1. NaNdO2 (I41/amd): r2SCAN me* (∥ ab) 0.47 mₑ, electron effective mass along the c axis 0.34 mₑ
2. Tl3SmY2Se6 (C2/m, No. 12): r²SCAN+rVV10 hole effective mass perpendicular to the ab plane 0.17 mₑ, a-axis hole mass mh,a 0.43 mₑ, hole mass along the b-axis 0.43 mₑ
3. Pd9Ge2Bi (P4/mmm, No. 123): r2SCAN Pd 4d PDOS per atom integrated over occupied states 9.3, palladium 4d band centre (filled states only, Fermi level at zero) -3.11 eV, Ge 4s PDOS per atom integrated over occupied states 1.5, germanium 4s band centre (filled states only, Fermi level at zero) -8.88 eV, Ge 4p PDOS per atom integrated over occupied states 2.5, germanium 4p band centre (filled states only, Fermi level at zero) -4.72 eV
4. NaP (P212121): HSE06 calculated smallest direct gap 1.59 eV, calculated Eg (with SOC) 1.54 eV
5. Ge3O4 (P4_2/mbc, No. 135): r2SCAN Ge 4s PDOS per atom integrated over occupied states 1.3, normalized first moment of the occupied Ge 4s projected density of states about the VBM -5.93 eV, Ge 4p PDOS per atom integrated over occupied states 1.2, normalized first moment of the occupied Ge 4p projected density of states about the VBM -4.61 eV, O 2p PDOS per atom integrated over occupied states 5.0, normalized first moment of the occupied O 2p projected density of states about the VBM -4.80 eV
6. C13H21Cl2Ir (P-1): r²SCAN+rVV10 E(VB) − E(VB−1) 0.00 eV
7. KSrMnBr5 (C2/c, No. 15): r²SCAN+U+rVV10 average Bader volume of K 23.8 Å^3, average Bader volume of Sr 19.5 Å^3, average Bader volume of Mn 15.3 Å^3, average Bader volume of Br 45.0 Å^3
8. B2 rhodium aluminide (Pm-3m, No. 221): r2SCAN E_f -1.17 eV/atom [experiment: formation enthalpy -212.7 kJ/mol, or -1.102 eV/atom (powder, direct synthesis calorimetry)]
9. Mg2GaBi (P4/mmm, No. 123): r2SCAN Ga 4s PDOS per atom integrated over occupied states 1.8, gallium 4s band centre (filled states only, Fermi level at zero) -5.67 eV, Ga 4p PDOS per atom integrated over occupied states 2.6, gallium 4p band centre (filled states only, Fermi level at zero) -2.98 eV, Bi 6s PDOS per atom integrated over occupied states 1.9, bismuth 6s band centre (filled states only, Fermi level at zero) -11.33 eV
10. Sc6C2O3N (C2/m, No. 12): r2SCAN (remark: metallic, and in good metals electrons carry most of the heat) B/G 1.34, longitudinal speed of sound 9.32 km/s, shear wave velocity 5.70 km/s, average sound speed v_avg 6.29 km/s, Debye temperature θD 826 K, κ_min 2.2 W/mK
11. AgTiF6 (C2/m, No. 12): r²SCAN+rVV10 E_above_hull 13 meV/atom, cohesive energy of the solid 4.45 eV/atom, density ρ 4.09 g/cm^3
12. Ra3VO5 (I4/mcm, No. 140): r²SCAN+U main component Vzz of the EFG tensor at V 6.79 ×10²¹ V/m², asymmetry parameter of the electric field gradient at V 0.00, abs(CQ) for V 8.54 MHz, frequency of the uppermost V NQR line 1.83 MHz
13. Ba2VF8 (C2/m, No. 12): r²SCAN+U absolute difference between majority- and minority-spin VBM energies 2.16 eV, E_CBM(opposite spin) − E_CBM 0.74 eV
14. MgRh2In2 (Imma, No. 74): r2SCAN L* value 73, color coordinate a* 6, CIELAB b* 6, chroma (C*ab) 8
15. LuV2O6 (P-1, No. 2): r²SCAN+U CBM effective mass 16.00 mₑ
16. Ag5Ga4Sn (C2/m, No. 12): r2SCAN E_f 0.09 eV/atom